{"compound": "rhombohedral C4Cl3CoO4Si", "space_group": "R3", "system": "+1.5% axial strain along [11-20] at fixed cross-section", "method": "r2SCAN+rVV10", "mean electron effective mass [m_e]": 7.10}
{"compound": "NaAuCl4", "space_group": "C2/c", "method": "SCAN+rVV10", "remark": "doubtful: it includes the strain energy of another functional's geometry", "formation energy [eV/atom]": -1.08}
{"compound": "monoclinic SrN6", "space_group": "P21/m", "system": "+1% uniaxial deformation along [100]", "method": "PBEsol", "onset of strong absorption (10 per μm) [eV]": 4.279, "reflectance at 589 nm [%]": 13.56, "refractive index at 589 nm": 2.166, "extinction coefficient at 589 nm": 0.000, "refractive index at 193 nm": 0.555, "extinction coefficient at 193 nm": 1.748}
{"compound": "cubic antiperovskite SnBa3O", "system": "(001) in-plane biaxial strain of +1.5%", "method": "BLYP", "volume [Å³/atom]": 35.5, "expt.": "unstrained SnBa3O (Pm-3m): volume = 32.34 Å³/atom (diffraction)"}
{"compound": "trigonal Al2CuNiCo", "space_group": "P3m1", "system": "at a pressure of 9 GPa", "method": "PBEsol", "volume [Å³/atom]": 12.2}
{"compound": "triclinic SnCdAgCuSe2Te2", "space_group": "P1", "method": "r2SCAN", "formation energy [eV/atom]": -0.35}
{"compound": "triclinic C9H5N", "space_group": "P-1", "system": "(001) in-plane biaxial strain of -0.75%", "method": "r2SCAN+rVV10", "calculated smallest direct gap [eV]": 3.129}
{"compound": "orthorhombic ZnCdTe2", "space_group": "Pna21", "method": "M05-2X", "calculated smallest direct gap [eV]": 4.339}
{"compound": "NbMo3Se6Te2", "space_group": "P3m1", "method": "r2SCAN+D3(BJ)", "formation energy [eV/atom]": -0.66}
{"compound": "orthorhombic CdCu2SiTe4", "space_group": "Ama2", "method": "TM", "onset of strong absorption (10 per μm) [eV]": 1.301, "reflectance at 589 nm [%]": 34.39, "refractive index at 589 nm": 3.596, "extinction coefficient at 589 nm": 0.895, "refractive index at 193 nm": 1.431, "extinction coefficient at 193 nm": 2.245}
{"compound": "Cu2CdGeTe4", "space_group": "C2", "method": "r2SCAN", "density [g/cm³]": 5.937, "mean distance to the nearest neighbour [Å]": 2.608, "expt.": "Cu2CdGeTe4 (stannite, I-42m): density = 6.12 g/cm³ (300 K, X-ray)"}
{"compound": "cubic VAu3NaTe4", "space_group": "P-43m", "method": "SevenNet-0 (machine-learned potential)", "formation energy [eV/atom]": -0.32}